Calculated properties

crystal & space group & case & method & remark & ionization energy [eV] & measured \\
\hline
TiSnS$_4$ & - & thin film exposing the (110) face, about 8 Å thick (on the ordered crystal's own axes), with Te for the outermost S & GGA-PBE & - & 5.54 & - \\
(100)-oriented Sc$_5$InN$_6$ surface & C2/m & 14.3 Å film & GGA-PBE & - & 3.04 & - \\
Sb2STe2 & R3m & sheet, 2 layers & r²SCAN+rVV10 & doubtful & 4.31 & - \\
(11$\bar{2}$0)-oriented In$_2$GaSbAs$_2$ surface & P3m1 & 4.4 Å film & HSEsol & - & 5.49 & - \\
SnGe2SeTe2 & P3m1 & (11-20) surface, 6.3 Å film & HSE06@PBE & - & 5.09 & - \\
(11$\bar{2}$0)-oriented AgGaO$_2$ surface & P3m1 & 9.3 Å film & LDA & doubtful: the cells may differ in a second way, such as a distortion that only some of them made, so their differences needn't come from the stated change & 6.44 & - \\
Mg$_3$ICl$_5$ & P31m & isolated sheet, 2 layers & r²SCAN+rVV10 & - & 7.51 & - \\
ordered GeS$_{0.5}$Se$_{0.5}$ & P2$_1$/m & isolated sheet, 2 layers & revPBE & - & 4.56 & GeS0.5Se0.5 (alloy, Pnma): ionisation energy 5.6 eV (XPS) \\
Ga2TeSe & R3m & sheet, 3 layers & revPBE+D3(BJ) & doubtful & 4.34 & - \\
(11$\bar{2}$0)-oriented B$_4$N$_3$P surface & P3m1 & 4.0 Å film & GGA-PBEsol & - & 5.10 & - \\
(111)-oriented Li$_3$As surface & Pm$\bar{3}$m & 4.5 Å film & LDA & - & 4.29 & - \\
(10$\bar{1}$0)-oriented Li$_3$N surface & P6/mmm & 12.5 Å film & HSE06@PBE & - & 3.61 & - \\
ordered AlP$_{0.25}$As$_{0.5}$Sb$_{0.25}$ & - & thin film exposing the (11$\bar{2}$0) face, about 8 Å thick (on the ordered crystal's own axes), with Bi for the outermost Sb & r²SCAN+D4 & - & 5.24 & - \\
(010)-oriented ordered Ge$_{0.25}$Si$_{0.75}$ surface & Pmn2$_1$ & 7.8 Å film, hydrogen-capped & GGA-PBEsol & - & 4.71 & - \\
(100)-oriented ordered Zr$_{0.5}$Ti$_{0.5}$O$_2$ surface & C2/m & 5.2 Å film & GGA-PBE & - & 6.12 & - \\
wurtzite CdSe & P63mc & (10-10) surface, 11.2 Å film & RPBE & - & 5.56 & CdSe (wurtzite, P63mc): ionisation energy 6.5 eV \\
(11$\bar{2}$0)-oriented ordered ZnSe$_{0.8}$Te$_{0.2}$ surface & R3m & 6.0 Å film & GGA-PBEsol & - & 5.61 & - \\
(11$\bar{2}$0)-oriented ordered InP$_{0.5}$Sb$_{0.5}$ surface & P3m1 & 8.9 Å film & r²SCAN & - & 5.16 & - \\
(110)-oriented BPC$_2$ surface & P222$_1$ & 11.4 Å film & GGA-PBEsol & - & 5.05 & - \\
MoSeS & P$\bar{3}$m1 & isolated sheet, 1 layer & rSCAN & doubtful & 5.51 & - \\
(10$\bar{1}$0)-oriented α-GaN surface & - & 8.4 Å film & PBE+D3(BJ) & - & 5.66 & GaN (P63mc): ionisation energy 7.5 eV (p-type; sum of electron affinity and band gap) \\
(100)-oriented beta-InGaO$_3$ surface & - & 19.1 Å film & HSE06@PBE & doubtful: the step to a band edge, which was taken from another method's bands, may not hold here & 7.93 & - \\
(110)-oriented zincblende InP surface & - & 4.2 Å film & PBEsol+D3(BJ) & - & 5.48 & ionisation energy 5.69 eV (zincblende, (110) face, 300 K, photoemission) \\
Ag3AuS2 & R32 & (0001) surface, 8.2 Å film & LDA & - & 6.24 & - \\